{"formula": "Zn2SnGeN4", "sg": "I-4", "case": "+1% uniaxial strain along [001]", "xc": "r2SCAN", "elastic strain energy [meV/atom]": 0.525, "uniaxial stress (tension positive) [GPa]": 1.379}
{"formula": "ordered Cd0.2Hg0.8S0.2Te0.8", "sg": "Imm2, #44", "xc": "r2SCAN", "formation energy from the elements [eV/atom]": -0.28}
{"formula": "Co4FeMn", "sg": "P6/mmm, #191", "case": "+2.4% uniaxial deformation along [0001], cell otherwise fixed", "xc": "SevenNet-0 (machine-learned potential)", "elastic strain energy [meV/atom]": 5.700, "uniaxial stress (tension positive) [GPa]": 6.760}
{"formula": "ordered In0.5Ga0.5P0.25As0.75", "sg": "R3m, #160", "case": "+2% equibiaxial strain in (10-10)", "xc": "r2SCAN", "c lattice constant [Å]": 41.47, "density ρ [g/cm³]": 5.063, "mean NN distance [Å]": 2.509, "minimum distance from In to its nearest neighbors [Å]": 2.594, "distance from indium to the furthest atom in its first coordination sphere [Å]": 2.680, "ε⊥ (normal to the (10-10) plane) [%]": -1.278}
{"formula": "Pd2Ta3", "sg": "I4/mmm, #139", "case": "-1% equibiaxial strain in (001)", "xc": "EAM (force field)", "remark": "without LO-TO splitting", "highest-frequency Γ mode without LO–TO splitting [cm-1]": 164}
{"formula": "ordered CaCd0.5Zn0.5TeSe", "sg": "Pmm2, #25", "xc": "r2SCAN", "remark": "without LO-TO splitting", "highest-frequency Γ mode without LO–TO splitting [cm-1]": 227}
{"formula": "Ga2MgTe4", "sg": "P-42m, #111", "xc": "HSE06", "calculated band gap Eg [eV]": 1.44}
{"formula": "O2Zr", "sg": "Pbca, #61", "case": "lattice parameters set to SnO2 values", "xc": "HISS", "calculated Eg^dir [eV]": 6.452, "experimental value": "unstrained O2Zr (monoclinic, P21/c): smallest direct gap = 5.3 eV (electron energy loss spectroscopy)"}
{"formula": "WAl3", "sg": "P4/mmm", "xc": "r2SCAN", "density ρ [g/cm³]": 7.080, "mean NN distance [Å]": 2.744, "lattice parameter along the a axis [Å]": 2.744, "c lattice constant [Å]": 8.251, "average distance from the W site to its 12 nearest neighbors [Å]": 2.787}
{"formula": "Al4AsB2Sb5", "sg": "P3m1, #156", "xc": "HSE06", "polycrystalline shear wave velocity [km s⁻¹]": 3.034, "θD from the mean sound velocity [K]": 345.3}
{"formula": "Ag2PbSe2O8", "sg": "R-3m", "xc": "r2SCAN", "formation energy from the elements [eV/atom]": -0.74}
{"formula": "Fe9Al2Zn", "sg": "P-3m1", "xc": "r2SCAN", "atomic volume [Å³ per atom]": 12.1}